First-principles data

According to DFT-PBEsol, a F-for-N substitution in rhombohedral Ti2CN in R-3m, No. 166 (1 in every 7 substituted) has a substitution energy of -0.64 eV. According to MACE-MPA-0 (machine-learned potential), Ba2Pb2Zr3NbO12 in I4mm (remark: doubtful: the cell and its end members may not have kept one structure) has an energy of mixing from BaPbNb2O6 and BaPbZr2O6 in the P4/mmm structure of -16.31 meV/atom. At the PBE+D3(BJ) level, a 2D slab of monoclinic InSe in C2/m, No. 12 (4-layer slab) shows an electron affinity of 4.19 eV. Experimentally, InSe (layered, R3m) has an electron affinity of 4.45 eV (few layers). At the SevenNet-0 (machine-learned potential) level, the (110) surface of VNbC2 in P4/mmm (6.5 Å film) shows a surface energy of 1.48 J/m2. At the DFT (r2SCAN) level, the (110) surface of tetragonal YScN2 in P4/mmm, No. 123 (film thickness 11.7 Å) (remark: doubtful: it includes the strain energy of another functional's geometry) shows a surface energy of 1.04 J/m2. At the DFT-PBEsol level, a 2D slab of Mo2WS6 shows a formation energy of -0.96 eV/atom. According to MACE-MPA-0 (machine-learned potential), the (110) surface of β-GaCo (film thickness 12.2 Å) has a surface energy of 1.49 J/m2. According to AM05, a neutral Sb vacancy in Li6SbAs in R-3m (32-atom cell, from the pure elements) has a formation energy of 3.61 eV.